{"formula": "Ta2V", "sg": "I4/mmm", "case": "(110) surface, 11.2 Å film", "xc": "GGA-PBEsol", "work function [eV]": 4.8}
{"formula": "VCoSi", "sg": "Pnma", "case": "(010) surface, 5.3 Å film", "xc": "r²SCAN", "work function [eV]": 4.7}
{"formula": "ordered W₀.₅Mo₀.₅Se₂", "sg": "No. 187", "case": "neutral selenium-on-tungsten antisite defect (SeW), 24-atom cell", "xc": "LDA", "total spin magnetic moment of the cell [μB]": 0.001, "maximum spin magnetic moment on a single atom [μB]": 0.000}
{"formula": "CuPt-type GaAs₀.₅Sb₀.₅ (112̄0)", "case": "6.3 Å film", "xc": "r²SCAN", "E_vac − E_VBM [eV]": 4.9}
{"formula": "Ti₃HfCN₃ (112̄0)", "sg": "No. 160", "case": "7.7 Å film", "xc": "PET-OMat-S (machine-learned potential)", "surface formation energy [J/m²]": 2.7}
{"formula": "Bi₂FeAlO₆", "sg": "No. 146", "xc": "PBE+U", "maximum spin magnetic moment on a single atom [μB]": 3.885}
{"formula": "W₂MoN₃ (112̄0)", "sg": "No. 187", "case": "7.1 Å film", "xc": "GGA-PBEsol", "work function [eV]": 4.6}
{"formula": "As₂S₂Te", "sg": "No. 109", "xc": "r²SCAN+D3(BJ)", "formation enthalpy [eV/atom]": 0.0}
{"formula": "CaLiAs (101̄0)", "sg": "No. 189", "case": "12.4 Å film", "xc": "GGA-PBE", "E_vac − E_VBM [eV]": 3.0}
{"formula": "ordered Ga₀.₅In₀.₅N", "sg": "No. 156", "xc": "PBE+D3(BJ)", "atomic volume [Å³/atom]": 14}
{"formula": "TiMoS₂Se₂", "sg": "No. 187", "case": "antimony atom occupying a titanium lattice site (SbTi), 1 in 4", "xc": "GFN1-xTB (tight binding)", "remark": "doubtful: it relaxed to a cell whose proportions differ from the given one's by over 8%", "near-Fermi-level density of states (DOS, window half-width ≈ 0.4 eV) [states/eV per atom]": 0.414}
{"formula": "Ti₂CN", "sg": "No. 166", "case": "neutral carbon vacancy defect (VC), 28-atom cell", "xc": "GGA-PBE", "near-Fermi-level density of states (DOS, window half-width ≈ 0.4 eV) [states/eV per atom]": 0.329}
{"formula": "InGaAlAs₃ (010)", "sg": "No. 8", "case": "4.1 Å film", "xc": "GGA-PBEsol", "E_vac − E_CBM [eV]": 3.7}
{"formula": "AuAg (112̄0)", "sg": "No. 166", "case": "8.8 Å film", "xc": "GGA-PBE", "near-Fermi-level density of states (DOS, window half-width ≈ 0.2 eV) [states/eV per atom]": 0.325}
{"formula": "InGaSSe", "case": "arsenic atom occupying a sulfur lattice site (AsS) in a sheet, 1 in 9", "xc": "GGA-PBEsol", "maximum spin magnetic moment on a single atom [μB]": 0.172}
{"formula": "V2FePd", "sg": "P4/mmm", "case": "neutral Fe vacancy, 32-atom cell, from the pure elements", "xc": "PET-OMat-S (machine-learned potential)", "formation energy E_f [eV]": 2.1}
{"formula": "LaPt₅", "sg": "No. 191", "case": "barium atom occupying a lanthanum lattice site (BaLa), 1 in 6", "xc": "GGA-PBEsol", "substitution energy [eV]": 1.7}
{"formula": "ordered In₀.₅Ga₀.₅S", "sg": "No. 31", "xc": "WC", "hole effective mass (harmonic mean over directions) [mₑ]": 0.484}
{"formula": "θ-Al2O3", "sg": "C2/m", "case": "(110) surface, 11.3 Å film", "observed": "Al2O3 (phase not stated): mean surface energy 0.905 J/m² (face)", "xc": "LDA", "remark": "doubtful: it includes the strain energy of another functional's geometry", "surface formation energy [J/m²]": 2.6}
{"formula": "LiZn", "sg": "Fd-3m", "case": "(001) surface, 4.5 Å film", "xc": "LDA", "average nearest-neighbor distance [Å]": 2.619, "slab thickness between the outermost nuclei [Å]": 3.784, "shortest interatomic distance [Å]": 2.514}
{"formula": "hcp Co", "sg": "P63/mmc", "observed": "volume 11.07 Å³/atom (diffraction)", "xc": "GGA-PBEsol", "atomic volume [Å³/atom]": 10}
{"formula": "Mo₃WSe₆Te₂", "case": "nanosheet", "xc": "GGA-PBE", "remark": "doubtful", "E_vac − E_CBM [eV]": 3.7}
{"formula": "PtS2", "sg": "P-3m1", "case": "sheet, 2 layers", "xc": "PBE+D3(BJ)", "average nearest-neighbor distance [Å]": 2.388, "thickness between the outermost atoms [Å]": 7.259, "average layer spacing d_avg [Å]": 4.798}
{"formula": "RuPdSi₄", "sg": "No. 166", "case": "neutral ruthenium vacancy defect (VRu), 24-atom cell", "xc": "GGA-PBEsol", "near-Fermi-level density of states (DOS, window half-width ≈ 0.4 eV) [states/eV per atom]": 0.337}